Calculated properties

Q: What does r2SCAN give for Rb$_8$Nb$_2$O$_9$ [P$\bar{1}$]?
A: The crystallographic density D$_x$ is 3.88 g cm⁻³, the energy above the convex hull of competing phases is 1 meV atom⁻¹ and the energy of cohesion is 4.49 eV/atom.

Task: estimate the learned potential, on a structure that it relaxed and DFT didn't result for the (112) face of LaIrInSn$_2$ [P4/nmm].
Answer: E$_{ads}$(C) (MLIP relaxation and energy) 3.27 eV, energy of adsorption of CH$_3$ from a machine-learning force field (MLFF) at the MLFF-relaxed geometry 0.47 eV and ΔE$_{ads}$(C) − ΔE$_{ads}$(CH$_3$) (MLIP energies, MLIP-relaxed geometry) 2.79 eV

Task: estimate the r2SCAN+rVV10 result for PbCd$_2$TiO$_6$ [R3].
Answer: formation energy -1.9 eV/atom

Task: estimate the DD-r2SCANH with spin-orbit coupling result for Cu3MgScSe4 [P-43m].
Answer: calculated band gap 2.6 eV

Q: What does PBEsol give for Sr2Ir2I [P-6m2]?
A: The formation energy is -0.7 eV/atom.

Q: What does PBE give for the Σ5(210) grain boundary in tungsten with co-segregated beryllium and carbon?
A: The grain boundary energy is -1.20 J/m2, the embrittling potency is -0.397 eV per solute and the e$_{GB}$ is 0.801 angstrom.

Task: estimate the HSE06 result for orthorhombic GeS.
Answer: calculated lowest direct bandgap 1.77 eV
Experimentally, GeS (Pnma) has a smallest direct gap of 1.7 eV (single crystal, 20 K, photoreflectance).

Q: What does r2SCAN give for Pt$_2$ZnGa [P4/mmm]?
A: The formation energy is -0.6 eV/atom.